Computed values

PBE0 predicts that potassium fluoroformate [P2_1/m] has a volume of 17.2 Å³/atom.
r²SCAN+U gives CuNi2O3 [C2/m] a volume of 9.4 Å³/atom.
r²SCAN+U fit to orders gives barium monoferrite [Ama2] a magnon bandwidth by the fit to orders of 135 meV, a Curie-Weiss temperature by the fit to orders of -1331 K, a magnon speed by the fit to orders of 41.6 km/s and a mean-field Néel temperature by the fit to orders of 1310 K.
r²SCAN+U gives LiCoFe4O8 [Cm] a lead of parallel spins over the best other order of -123.6 meV per magnetic atom.
hybrid DFT (HSE06) gives K7As3 [R-3m] a volume of 35.5 Å³/atom.
DFT-PBEsol predicts that cesium tetrafluoroborate [Pnma] has an energy of formation of -3.07 eV/atom. Experiment gives it a formation enthalpy of -1888 kJ/mol, or -3.261 eV/atom (298.15 K, National Bureau of Standards critical evaluation of thermochemical measurements).
r²SCAN+U gives iron dioxide [Fddd] a volume of 11.7 Å³/atom. Measurements on FeO2 (P1) find a volume of 14.21 Å³/atom (diffraction).
r²SCAN+U predicts that Al2CrBO6 [P2_1] has a density of 4.14 g/cm³.